Task: estimate the DFT (PBE) result for Cu2NiO4 (space group Imma, #74) (-0.5% biaxial strain in the (001) plane).
Answer: computed band gap 0.00 eV

In experiments on BN (P63/mmc), the band gap is 5.9 eV (hexagonal).
Q: What does HSE06@PBE give for h-BN (space group P63/mmc)?
A: The computed band gap is 4.77 eV.

Task: estimate the DFT-LDA result for Rb2Cs2PI (space group R-3m, #166).
Answer: computed band gap 0.00 eV

Q: What does r2SCAN meta-GGA give for CSi7 (space group I-42m, #121)?
A: The computed band gap is 0.59 eV.

Experiment gives Pb0.5Sr0.5TiO3 (alloy) an optical gap of 3.55 eV (film).
Q: What does HSE06 hybrid DFT give for SrPbTi2O6 (space group I-42m, #121) (on the lattice of SrCaTi2O6)?
A: The computed band gap is 2.98 eV.

In experiments on unstrained LaPt5 (CaCu5 type, P6/mmm), the band gap is 0 eV (a metal, no gap).
Task: estimate the DFT (PBEsol) result for LaPt5 (space group P6/mmm, #191) (-3% biaxial strain in the (0001) plane).
Answer: computed band gap 0.00 eV

Q: What does HSE06 hybrid DFT give for Pb2Bi2Se5 (space group P-3m1)?
A: The computed band gap is 0.85 eV.

Q: What does DFT (PBE) give for Cd3Se2Te (space group Cmc21) (-3.6% uniaxial strain along [100], other dimensions held)?
A: The computed band gap is 0.66 eV.

Task: estimate the DFT (PBEsol) result for NaLuO2 (space group R-3m, #166).
Answer: computed band gap 3.46 eV

Q: What does DFT (PBE) give for MgCaO2 (space group R-3m) (+2% biaxial strain in the (11-20) plane)?
A: The computed band gap is 3.85 eV.

Task: estimate the PW91 result for Au4HfS4 (space group I-42m, #121).
Answer: computed band gap 0.00 eV

Measurements on MgZnO2 (alloy, P63mc) find a band gap of 4.5 eV (film).
Task: estimate the HSE06 hybrid DFT result for MgZnO2 (space group P-6m2) (-1.5% biaxial strain in the (10-10) plane).
Answer: computed band gap 2.93 eV

Q: What does PBE0@PBE give for LiOH (space group P4/nmm) (-2.4% uniaxial strain along [110], other dimensions held)?
A: The computed band gap is 6.98 eV.

Experimentally, BaZr0.5Sn0.5O3 (alloy, Pm-3m) at ambient pressure has a band gap of 4.2 eV (UV-vis diffuse reflectance at room temperature).
Q: What does DFT (PBE) give for Ba2ZrSnO6 (space group P4/mmm, #123) (at 8 GPa)?
A: The computed band gap is 2.62 eV.

Q: What does PBEsol+D3 give for Au2ZnSnTe4 (space group I-42m)?
A: The computed band gap is 0.00 eV.

As measured, SiC (β (cubic, diamond-type), F-43m) at ambient pressure has a band gap of 2.2 eV.
Q: What does DFT (PBEsol) give for 3C-SiC (at 12 GPa)?
A: The computed band gap is 1.20 eV.

Q: What does HSE06 hybrid DFT give for a 2D slab of SnGeS4?
A: The computed band gap is 1.79 eV.

Task: estimate the B3LYP result for TiPtSi (space group F-43m, #216).
Answer: computed band gap 2.09 eV

Q: What does HSE06@PBE give for Cd10SSe9 (space group Cm) (+3% shear strain between [010] and [100])?
A: The computed band gap is 1.36 eV.

Task: estimate the HSE06 hybrid DFT result for In3GaTe2Se2 (space group C2, #5) (-2.4% uniaxial strain along [001], other dimensions held).
Answer: computed band gap 0.57 eV

Task: estimate the r2SCAN meta-GGA result for Ni3MgO4 (space group Pm-3n).
Answer: computed band gap 0.00 eV

Task: estimate the PW91 result for NaBiO2 (space group P4mm, #99) (at 2.5 GPa).
Answer: computed band gap 0.92 eV

Q: What does HSE06@PBE give for CsCdClI2 (space group Pmmm) (on the lattice of CsPbClI2)?
A: The computed band gap is 2.29 eV.

Q: What does DFT (PBEsol) give for Pb2HfTiO6 (space group P4mm, #99) (+2% biaxial strain in the (001) plane)?
A: The computed band gap is 2.40 eV.

In the lab, InP3O9 (phase not stated) shows a band gap of 5.6 eV.
Task: estimate the DFT (PBE) result for InP3O9 (space group Cc, #9).
Answer: computed band gap 4.40 eV

Task: estimate the HSE06@PBE result for cubic CsPbBr3 (space group Pm-3m, #221) (-1.2% uniaxial strain along [110]).
Answer: computed band gap 2.34 eV

Task: estimate the GW (G0W0@PBE) result for Ga4Al2P5As (space group Cm).
Answer: computed band gap 2.11 eV

Experimentally, BaTiO3 (tetragonal perovskite) has a band gap of 3.2 eV (approximate value).
Task: estimate the rSCAN result for BaTiO3 (space group P63/mmc, #194).
Answer: computed band gap 2.02 eV

Experiment gives Al0.25Ga0.25In0.5P (alloy, F-43m) a band gap of 2.25 eV (disordered alloy, at direct-indirect crossover composition).
Task: estimate the PBE+D3 result for In2GaAlP4 (space group I-4, #82).
Answer: computed band gap 1.68 eV

When unstrained CaF2 (Fm-3m) is measured, the band gap is 11.8 eV.
Task: estimate the GW (G0W0@PBE) result for fluorite CaF2 (+2.4% biaxial strain in the (001) plane, other dimensions held).
Answer: computed band gap 10.24 eV

Task: estimate the r2SCAN meta-GGA result for InGa2AlSe6 (space group R3, #146) (remark: doubtful: the gap is so narrow that the bands may be crossed or inverted).
Answer: computed band gap 0.11 eV

Q: What does DFT-LDA give for NbW2MoSe8 (space group Pmm2, #25) (-1.5% uniaxial strain along [001])?
A: The computed band gap is 0.00 eV.